Calculated properties

Within r²SCAN, Al4InPAs4 (space group R3m, #160) (ε = +1.5% along [0001], all other strain components zero) (remark: without LO-TO splitting) is found to have a maximum zone-center phonon frequency (no LO-TO splitting) of 427 cm-1.
Within r²SCAN, SnMg2SiN4 (space group I-42m, #121) (-4.5% [100] uniaxial strain) (remark: without LO-TO splitting) is found to have a maximum zone-center phonon frequency (no LO-TO splitting) of 792 cm-1.
W2GeSi (space group Fm-3m, #225) was studied in MACE-MPA-0 (machine-learned potential) (remark: without LO-TO splitting), where its maximum zone-center phonon frequency (no LO-TO splitting) equals 225 cm-1.
Experiment gives GeO2 (P42/mnm) a highest zone-centre phonon of 873 cm⁻¹ (rutile-type, 300 K, micro-Raman spectroscopy). Within r²SCAN, rutile germanium dioxide (space group P4_2/mnm, #136) (remark: without LO-TO splitting) is found to have a maximum zone-center phonon frequency (no LO-TO splitting) of 855 cm-1.
Within PBEsol, CdB2GeO6 (space group R-3, #148) (remark: without LO-TO splitting) is found to have a maximum zone-center phonon frequency (no LO-TO splitting) of 1226 cm-1.
ScAuFr2Br2Cl4 (space group I4/mmm, #139) was studied in PBEsol (remark: without LO-TO splitting), where its maximum zone-center phonon frequency (no LO-TO splitting) equals 310 cm-1.
In experiments on LiBr (Fm-3m), the highest zone-centre phonon is 170 cm⁻¹ (film, far-infrared transmission). lithium bromide (LiBr) (space group P4_2/mnm, #136) was studied in BLYP (remark: without LO-TO splitting), where its maximum zone-center phonon frequency (no LO-TO splitting) equals 349 cm-1.
magnesium cadmium oxide (Mg3CdO4) (space group P4/mmm, #123) was studied in r²SCAN (remark: without LO-TO splitting), where its maximum zone-center phonon frequency (no LO-TO splitting) equals 629 cm-1.
Within rVV10, AlSeCl7 (space group P1, #1) (under 2 GPa) (remark: without LO-TO splitting) is found to have a maximum zone-center phonon frequency (no LO-TO splitting) of 522 cm-1.
Within PET-OMat-S (machine-learned potential), MgCdSSe (space group P3m1) (remark: without LO-TO splitting) is found to have a maximum zone-center phonon frequency (no LO-TO splitting) of 291 cm-1.
W3VSi4 (space group Pmmm) was studied in PBEsol (remark: without LO-TO splitting), where its maximum zone-center phonon frequency (no LO-TO splitting) equals 406 cm-1.
Within PBEsol, the Mo-Cu-Zn compound MoCuZn (space group P4mm, #99) (remark: without LO-TO splitting) is found to have a maximum zone-center phonon frequency (no LO-TO splitting) of 251 cm-1.
Within PET-OMat-S (machine-learned potential), zirconium telluride (Zr2Te) (space group P6_3/mmc, #194) (remark: without LO-TO splitting) is found to have a maximum zone-center phonon frequency (no LO-TO splitting) of 240 cm-1.
Cd2Be2STe3 (space group Pmm2, #25) (constrained to the Be2Hg2STe3 lattice) was studied in HISS (remark: without LO-TO splitting), where its maximum zone-center phonon frequency (no LO-TO splitting) equals 509 cm-1.
the Al-Ru compound Al3Ru2 (space group P-3m1, #164) was studied in HSE06 (remark: without LO-TO splitting), where its maximum zone-center phonon frequency (no LO-TO splitting) equals 370 cm-1.
Within r²SCAN, the Ta-Cu compound Ta2Cu (space group I4/mmm, #139) (constrained to the Ta2Pt lattice) (remark: without LO-TO splitting) is found to have a maximum zone-center phonon frequency (no LO-TO splitting) of 180 cm-1.
the Nb-V-Pd compound NbVPd8 (space group Cmmm, #65) was studied in r²SCAN (remark: without LO-TO splitting), where its maximum zone-center phonon frequency (no LO-TO splitting) equals 251 cm-1.
Within PET-OMat-S (machine-learned potential), Pb2Cd2SSe2Te (space group Amm2, #38) (remark: without LO-TO splitting) is found to have a maximum zone-center phonon frequency (no LO-TO splitting) of 215 cm-1.
palladium copper silver oxide (Pd3CuAg2O6) (space group P2/m, #10) was studied in HSE06 (remark: without LO-TO splitting), where its maximum zone-center phonon frequency (no LO-TO splitting) equals 627 cm-1.
Within PBEsol, tetragonal yttrium disilicide ((110) in-plane biaxial strain of +1.5%) (remark: without LO-TO splitting) is found to have a maximum zone-center phonon frequency (no LO-TO splitting) of 427 cm-1.
the Hf-Zr-Mo-Ir compound HfZrMoIr (space group P4mm, #99) was studied in HSE06 (remark: without LO-TO splitting), where its maximum zone-center phonon frequency (no LO-TO splitting) equals 223 cm-1.
Within r²SCAN, CsKRbIrH6 (space group F-43m) (remark: without LO-TO splitting) is found to have a maximum zone-center phonon frequency (no LO-TO splitting) of 2070 cm-1.
As measured, unstrained YVO4 (I41/amd) has a highest zone-centre phonon of 891.1 cm⁻¹ (Raman). Within PBEsol, zircon-type yttrium orthovanadate (sheared by +4.5% between the [001] and [100] axes) (remark: without LO-TO splitting) is found to have a maximum zone-center phonon frequency (no LO-TO splitting) of 905 cm-1.
MoPt2-type Pt2V ((001) in-plane biaxial strain of -1%) was studied in r²SCAN (remark: without LO-TO splitting), where its maximum zone-center phonon frequency (no LO-TO splitting) equals 243 cm-1.
Within r²SCAN, Pb5Se3Te2 (space group Immm, #71) (under 2 GPa) (remark: without LO-TO splitting) is found to have a maximum zone-center phonon frequency (no LO-TO splitting) of 145 cm-1.
lanthanum yttrium oxide (LaYO2) (space group R-3m, #166) was studied in PBEsol+U (remark: without LO-TO splitting), where its maximum zone-center phonon frequency (no LO-TO splitting) equals 567 cm-1.
MnBa2TeO6 (space group Fm-3m, #225) was studied in PBEsol (remark: not the ground state; doubtful: the k-mesh, or the interpolation on it, may be too coarse; without LO-TO splitting), where its maximum zone-center phonon frequency (no LO-TO splitting) equals 565 cm-1.
CoFePt2 (space group I-4m2) was studied in r²SCAN (remark: not the ground state; without LO-TO splitting), where its maximum zone-center phonon frequency (no LO-TO splitting) equals 221 cm-1.
Within HSE06, cesium gallium fluoride (Cs2GaF5) (space group P4/mmm, #123) (remark: without LO-TO splitting) is found to have a maximum zone-center phonon frequency (no LO-TO splitting) of 507 cm-1.
Within r²SCAN, Zn8SeTe7 (space group P3m1, #156) ((10-10) in-plane biaxial strain of -1%) (remark: without LO-TO splitting) is found to have a maximum zone-center phonon frequency (no LO-TO splitting) of 227 cm-1.
Within r²SCAN, cesium gallium hydride (CsGaH4) (space group F-43m, #216) (remark: without LO-TO splitting) is found to have a maximum zone-center phonon frequency (no LO-TO splitting) of 1849 cm-1.
Within PBEsol, Ca3BSbO3 (space group P63/mmc) (remark: without LO-TO splitting) is found to have a maximum zone-center phonon frequency (no LO-TO splitting) of 1263 cm-1.